Simulation summary

r2SCAN+U gives monoclinic F4 Sr1 V1 in C2/c a volume per atom of 14.5 Å³/atom.
DFT (r2SCAN) gives orthorhombic Ga2 In1 Pd8 in Immm a volume per atom of 15.5 Å³/atom.
r2SCAN+rVV10 predicts that monoclinic As3 Sb2 Te1 Y6 in C2/m has a volume per atom of 26.8 Å³/atom.
r2SCAN+rVV10 gives CsAgZnCl5 in C2/c a volume per atom of 28.8 Å³/atom.
r2SCAN+rVV10 predicts that Rb2LaCeTe4 in P2/m has a volume per atom of 40.1 Å³/atom.
DFT (r2SCAN) gives hexagonal Al2 P1 Pd6 in P$\bar{6}$2m a volume per atom of 14.4 Å³/atom.
DFT (r2SCAN) gives cubic Ge6 La3 Pd20 in Fm$\bar{3}$m a volume per atom of 17.0 Å³/atom.
r2SCAN+rVV10 gives trigonal Cm$_2$GeCl$_2$ in P$\bar{3}$m1 a volume per atom of 27.5 Å³/atom.
DFT (r2SCAN) gives BaSrAu10 in Pmmm a volume per atom of 21.8 Å³/atom.
r2SCAN+rVV10 gives monoclinic Ba1 La5 Se6 in C2/m a volume per atom of 29.1 Å³/atom.
r2SCAN+rVV10 predicts that triclinic C$_{30}$H$_{22}$N$_4$O$_8$ in P$\bar{1}$ has a volume per atom of 9.2 Å³/atom.
r2SCAN+U gives triclinic Fe1 La4 Ni3 O12 in P$\bar{1}$ a volume per atom of 11.6 Å³/atom.
DFT (r2SCAN) predicts that orthorhombic Hf1 Pt6 Sc5 in Immm has a volume per atom of 17.9 Å³/atom.
DFT (r2SCAN) gives Ba2Pd2Al in Fdd2 a volume per atom of 27.3 Å³/atom.
DFT (r2SCAN) predicts that tetragonal Al1 Ba1 Ga2 Zn1 in I$\bar{4}$m2 has a volume per atom of 22.1 Å³/atom.
r2SCAN+rVV10 gives monoclinic ordered K$_{1.5}$Li$_{0.5}$ZrTe$_3$ in C2/m a volume per atom of 32.2 Å³/atom.
DFT (r2SCAN) gives La3Zn4Si4 in Immm a volume per atom of 20.5 Å³/atom.
DFT (r2SCAN) gives orthorhombic Cu1 V5 in Cmmm a volume per atom of 13.2 Å³/atom.
DFT (r2SCAN) gives orthorhombic In2 Sc1 Sr1 in Pmma a volume per atom of 27.1 Å³/atom.
DFT (r2SCAN) gives Na4Mn3TiS8 in R-3m a volume per atom of 18.6 Å³/atom.
DFT (r2SCAN) gives orthorhombic Ir6 Ru1 W5 in Immm a volume per atom of 14.7 Å³/atom.
DFT (r2SCAN) gives monoclinic N4 Sc1 Ti1 Zr2 in P2/m a volume per atom of 11.2 Å³/atom.
DFT (r2SCAN) predicts that trigonal N1 Np2 O1 P1 in P3m1 has a volume per atom of 16.9 Å³/atom.
r2SCAN+rVV10 predicts that tetragonal Ac2 I1 N1 O1 in I$\bar{4}$m2 has a volume per atom of 26.4 Å³/atom.
DFT (r2SCAN) gives monoclinic ordered Hf$_2$Se$_{2.5}$S$_{0.5}$ in C2/m a volume per atom of 22.2 Å³/atom.
DFT (r2SCAN) gives monoclinic Au6 Ga1 Zn2 in C2/m a volume per atom of 16.7 Å³/atom.
DFT (r2SCAN) predicts that orthorhombic F1 O7 Sb3 in Cmmm has a volume per atom of 11.9 Å³/atom.
DFT (r2SCAN) predicts that tetragonal In3 Ru1 Y4 in P4/mmm has a volume per atom of 24.7 Å³/atom.
r2SCAN+rVV10 gives monoclinic C$_6$H$_9$N$_2$O$_5$P in Cc a volume per atom of 9.4 Å³/atom. As measured, C6H9N2O5P (Cc) has a volume of 9.93 Å³/atom (293 K, diffraction).
DFT (r2SCAN) predicts that tetragonal Pd2 Rh1 V2 in I4/mmm has a volume per atom of 14.0 Å³/atom.
DFT (r2SCAN) predicts that orthorhombic Ni5 Pd1 Pt6 in Cmmm has a volume per atom of 13.5 Å³/atom.
DFT (r2SCAN) predicts that SrAl2B28 in P1 has a volume per atom of 8.1 Å³/atom.